Calculated properties

At the LDA level, orthorhombic In3AlTe4 (Cmcm) (remark: doubtful: it includes the strain energy of another functional's geometry) shows a formation energy of -0.2 eV/atom. According to SevenNet-0 (machine-learned potential), the C_i⁰ defect in delta-molybdenum mononitride (P6_3mc) (nitrogen-rich, 32 atoms/cell) has a formation energy of 3.5 eV. According to revTPSS, the (10-10) surface of w-BN (P63mc) (11.1 Å film) has an ionization potential of 6.4 eV. According to PBEsol, the (11-20) facet of hexagonal CaIn2P2 (P6_3/mmc) (6.0 Å thick film) has a work function of 4.2 eV. According to CHGNet 0.3.0 (machine-learned potential), face-centered cubic gold has a volume of 18 Å³/atom. Measurements on it find a volume of 16.96 Å³/atom (diffraction). According to PET-OMat-S+D3(BJ) (machine-learned potential), a sheet of WMoSe4 (Pmma) (4 layers) has a cleavage energy of 0.6 J/m2. According to LDA, orthorhombic NbW (Cmmm) has a density of states within about 0.2 eV of the Fermi level of 0.590 states/eV per atom and a mean Fermi velocity of 7.918 10⁵ m/s. At the PBE level, TiNb2MnP2 (Pmn21) shows a magnetic moment of 0.3 μB/atom.